First-principles data

With HSE06, we obtain for orthorhombic Au6BiCd (No. 25) a theoretical energy gap of 0.00 eV.
With PBEsol+DMFT, we obtain for VCrMnGe (F-43m) (-3.6% uniaxial strain along [110], other dimensions held) a theoretical energy gap of 0.00 eV.
Calculations on orthorhombic BiTeTl (No. 62) with HSE06 yield a theoretical energy gap of 0.00 eV.
Calculations on hexagonal zinc(II) sulfide (No. 186) with PBEsol yield a theoretical energy gap of 2.09 eV. Experiment gives ZnS (β, F-43m) a band gap of 3.6 eV (0 K).
Calculations on cubic Mn3Pt (No. 223) (UUD spin structure) with LDA yield a theoretical energy gap of 0.00 eV. In the lab, Mn3Pt (cubic L1_2, Pm-3m) shows a band gap of 0 eV (metallic, no gap).
With PBEsol, we obtain for orthorhombic AgGaSTe (No. 46) (at 4.5 gigapascals) a theoretical energy gap of 0.28 eV.
With HSE12, we obtain for monoclinic ordered InGeTe0.75S0.25 (No. 6) a theoretical energy gap of 0.66 eV.
Calculations on trigonal As2Ga3N (No. 156) (at the lattice parameters of Ga3NP2) with HSE06 yield a theoretical energy gap of 0.00 eV.
With evGW0@r²SCAN, we obtain for triclinic AuBr2I3Tl2 (No. 2) a theoretical energy gap of 1.14 eV.
With N12, we obtain for monoclinic AgAuPt3 (No. 8) (Cm ordered phase) a theoretical energy gap of 0.00 eV.
With HSE06, we obtain for rhombohedral ordered AlP0.125As0.625Sb0.25 (No. 160) (biaxial ε_∥ = -1%, (11-20) plane) a theoretical energy gap of 0.99 eV.
Calculations on monoclinic Al2As8BiIn8Sb (No. 6) with HSE06 yield a theoretical energy gap of 0.17 eV.